[SevenNet-0 (machine-learned potential)] AsBrCu₂ (space group #156), +3% uniaxial strain along [11-20]: mean atomic volume = 20.7 Å³/atom
[DFT-PBEsol] Ge₃LiP₃ (space group #26) (remark: doubtful: it includes the strain energy of another functional's geometry): heat of formation = -0.19 eV/atom
[DFT-PBE] matlockite-type BaFCl (space group P4/nmm), at 0.5 GPa: calculated bandgap energy = 5.42 eV
[DFT-PBE] cuprite Cu₂O, +2.4% biaxial strain in the (111) plane: a-axis length = 4.321 Å, volumetric mass density = 5.908 g/cm^3, average nearest-neighbour interatomic distance = 1.869 Å, minimum first-shell distance around Cu = 1.863 Å, longest Cu–neighbour distance in the first coordination sphere = 1.875 Å, lattice strain perpendicular to the (111) planes = -4.097 % [measured: unstrained Cu2O (cubic, Pn-3m): a = 4.26 Å, density = 6 g/cm³ (298 K)]
[LAK] WMo2N3 (space group C2/m): density of states N(E) averaged over approximately EF ± 0.4 eV = 0.457 states/eV per atom
[PBE+U] KNa₅NiO₄ (potassium sodium nickel oxide) (space group #9): a-axis length = 7.819 Å, cell length b = 13.43 Å, c = 6.094 Å, conventional unit-cell parameter β = 91.80 deg
[DFT-HSE06] ordered Mg₀.₄Cd₀.₂Zn₀.₄O (space group #160), +3% uniaxial strain along [0001], other dimensions held: calculated bandgap energy = 2.00 eV
[rSCAN] intermetallic IrCo₂ (space group #71): calculated bandgap energy = 0.00 eV
[WC] Fe₃CoB₄ (iron cobalt boride) (space group #6): magnetic moment per atom = 0.43 μ_B/atom
[DFT-PBE] beta-BFe, spins alternating (010) planes: density of states N(E) averaged over approximately EF ± 0.2 eV = 0.837 states/eV per atom, max. atomic spin moment ms = 1.107 Bohr magnetons, energy relative to the ferromagnetically initialized state = 56.00 meV per Fe atom [measured: BFe (Pnma): ordered moment = 1.1 μB (for Fe, 4 K, magnetisation)]
[r2SCAN+D3(BJ)] zincblende SZn, +3% biaxial strain in the (001) plane: mean atomic volume = 19.5 Å³/atom [measured: unstrained SZn (F-43m): volume = 19.09 Å³/atom (diffraction)]
[DFT-PBEsol] PbAl₂SnO₆ (lead aluminum tin oxide) (space group #155): volumetric mass density = 7.433 g/cm^3, average nearest-neighbour interatomic distance = 1.976 Å, a-axis length = 5.295 Å, c = 13.14 Å, average nearest-neighbor distance at the 12-coordinate Pb site = 2.692 Å
[DFT-PBEsol] Al₅GaWO₁₂ (aluminum gallium tungsten oxide) (space group #1) (remark: doubtful): average electron effective mass = 3.08 m_0
[r2SCAN+D3(BJ)] BN (space group #216), at 3 GPa: mean electronic dielectric constant ε∞ = 4.440, long-wavelength refractive index n∞ averaged over polarisation directions = 2.107, signed birefringence (nε − nω) = 0.000 [measured: BN (F-43m) at ambient pressure: electronic permittivity = 4.5; BN (cubic, F-43m) at ambient pressure: refractive index = 2.097 (at 712.5 nm, 300 K); BN (hexagonal layered (hBN), P63/mmc) at ambient pressure: size of the birefringence = 0.9 (single crystal, at 250 nm, optically negative, imaging spectroscopic ellipsometry)]
[DFT-PBEsol] LiMg2Mn3O8 (space group R3m), at 15 GPa: calculated bandgap energy = 0.00 eV
[EAM (force field)] intermetallic Fe₂CoNi (space group #123), -0.5% uniaxial strain along [001] (remark: doubtful: it relaxed to a cell whose proportions differ from the given one's by over 8%): energy relative to the unstrained structure = 0.039 meV per atom, axial stress under uniaxial loading (tensile positive) = -0.225 GPa
[PBE+D3(BJ)] CrVS₄ (chromium vanadium sulfide) (space group #187): a-axis length = 3.068 Å, c = 11.68 Å, volumetric mass density = 4.030 g/cm^3, average nearest-neighbour interatomic distance = 2.305 Å
[DFT-r2SCAN] ordered Ge₀.₁Si₀.₉ (space group #160), +2% uniaxial strain along [1-100] (remark: doubtful: the k-points may have missed a band edge, or a crossing of bands): average electron effective mass = 0.29 m_0
[PET-OMat-S (machine-learned potential)] intermetallic Ti₃Ni₃Al₂ (space group #6), -2% uniaxial strain along [001]: mean atomic volume = 13.7 Å³/atom
[DFT-r2SCAN] Tl₂CsScF₆ (thallium cesium scandium fluoride) (space group #87), at 8 GPa: relative volume variation = -13.81 %
[DFT-PBEsol] FeVO3 (space group R3c), -1.5% biaxial strain in the (0001) plane (remark: doubtful): calculated bandgap energy = 0.00 eV
[PET-MAD-S 1.6 (machine-learned potential)] RbC₈ (rubidium carbide) (space group #191) (remark: without LO-TO splitting): highest Γ-point phonon frequency = 1104 cm-1 [measured: RbC8 (Fddd): highest zone-centre phonon = 1490 cm⁻¹ (4 K, Raman)]
[vdW-DF-C09] As₂GaIn₂P (space group #44), +1.5% biaxial strain in the (100) plane: mean atomic volume = 26.4 Å³/atom
[DFT-PBEsol] LaCrGe₃ (lanthanum chromium germanide) (space group #194), -1.5% biaxial strain in the (10-10) plane: c = 5.567 Å, volumetric mass density = 7.541 g/cm^3, average nearest-neighbour interatomic distance = 2.568 Å, minimum first-shell distance around Ge = 2.446 Å, longest Ge–neighbour distance in the first coordination sphere = 2.621 Å, lattice strain perpendicular to the (101̄0) planes = 0.813 % [measured: unstrained LaCrGe3 (P63/mmc): a = 6.2, c = 5.766 Å (single crystal, 295 K, single-crystal X-ray diffraction)]
[DFT-PBE] ordered Mg₀.₃₇₅Cd₀.₆₂₅Te (space group #6): heat of formation = -0.61 eV/atom
[rSCAN] ordered MnGa₀.₇₅Al₀.₂₅ (space group #47): magnetic moment per atom = 1.33 μ_B/atom
[DFT-PBEsol] rhombohedral AlBiO₃: calculated bandgap energy = 2.76 eV
[DFT (LDA)] Cs4HfSnCl12 (space group R-3m), +1.5% biaxial strain in the (10-10) plane: calculated bandgap energy = 2.39 eV
[DFT-PBE] Nb3Mo3PtAl (space group R3): a-axis length = 7.205 Å, c = 8.779 Å, volumetric mass density = 9.955 g/cm^3, average nearest-neighbour interatomic distance = 2.597 Å, minimum first-shell distance around Mo = 2.522 Å, longest Mo–neighbour distance in the first coordination sphere = 3.145 Å
[DFT-r2SCAN] Ba₂SnPbO₆ (barium tin lead oxide) (space group #123), at 8 GPa: mean atomic volume = 14.2 Å³/atom
[DFT-PBE] FeV₄TaO₁₂ (iron vanadium tantalum oxide) (space group #65) (remark: not the ground state): mean atomic volume = 10.4 Å³/atom
[DFT (LDA)] Al₂NP (space group #156), +1% biaxial strain in the (0001) plane: mean atomic volume = 14.9 Å³/atom